Computed values

rVV10 gives a neutral Cr-site vacancy (site 1 of 2) in GeCr$_{2}$SiTe$_{6}$ (#146) (30-atom cell) (remark: doubtful: the moment doesn't fit the electron count, so bands are partly filled on this k-mesh) a calculated E$_{gap}$ (HOMO-LUMO) of 0.000 eV.

PW91 predicts that a neutral La-site vacancy in MgLa$_{2}$Ni$_{2}$ (#127) (30-atom cell, from the pure elements) (remark: doubtful: it includes the strain energy of another functional's geometry) has an energy of formation of 3.01 eV.

PET-OMat-S (machine-learned potential) gives the AgAl$_{5}$(001) surface (#10) (13.9 Å film) a surface energy γ of 0.73 J/m².

r2SCAN+SOC predicts that Cd replacing Na in sodium lutetium sulfide (NaLuS$_{2}$) (#166) (1 in 7) has an energy of substitution of 3.03 eV.

MEAM (force field) gives the Co$_{2}$Pd(100) surface (#71) (3.9 Å film) a surface energy γ of 2.18 J/m².

mBJ gives HfSn3S7Se (Pm) a calculated widest band gap in the vicinity of the Fermi level of 0.594 eV and a calculated E$_{gap}$ (HOMO-LUMO) of 0.594 eV.

DFT-PBE gives a neutral Ga-site vacancy in A15 Nb$_{3}$Ga (32-atom cell, Nb-rich) an energy of formation of 3.04 eV.

DFT-PBEsol predicts that As replacing Si (next to 1 Co and 3 Ni) in Co$_{2}$NiSi$_{6}$ (#164) (1 in 24) has an electronic DOS in a window of about ±0.4 eV centered on the Fermi energy of 0.239 states/eV per atom.

DFT (r2SCAN) gives the (110) surface of IrTe2 (C2/m) (9.3 Å film) an electron work function of 5.07 eV. In experiments on IrTe2 (P-3m1), the work function is 5.3 eV (single crystal, (001) face, 298 K, photoemission secondary-electron edge).

DFT-PBEsol predicts that BaPbLaPO$_{6}$ (#216) has a frequency of the highest optical mode at Γ in the computed cell of 779.1 1/cm.

PBE+D3(BJ) predicts that I replacing Se in SnSSe (#10) (1 in 8) has an energy of substitution of -0.06 eV.

PET-OMAD-S (machine-learned potential) gives SnSi$_{2}$ (#74) a cell volume per atom of 24.0 A^3/atom.

DFT (r2SCAN) gives P replacing C in HfZr$_{2}$CN$_{2}$ (#164) (1 in 4) an a-axis lattice constant of 3.298 Å, a lattice parameter c of 8.075 Å, an average distance from the dopant site to its 6 nearest neighbors of 2.452 Å and a change in average atomic volume of 3.477 %.

DFT-PBEsol gives A-type Y2O3 (P-3m1) a cell volume per atom of 13.3 A^3/atom. Experiment gives Y2O3 (Ia-3) a volume of 14.89 Å³/atom (diffraction).

DFT-PBE gives the Hf$_{2}$TiN$_{3}$(010) surface (#71) (4.5 Å film) an electronic DOS in a window of about ±0.2 eV centered on the Fermi energy of 0.562 states/eV per atom.

DFT-PBEsol predicts that TaAl (#123) has a calculated E$_{g}$ of 0.00 eV. Experiment gives TaAl (phase not stated) a band gap of 0 eV (metallic, no gap).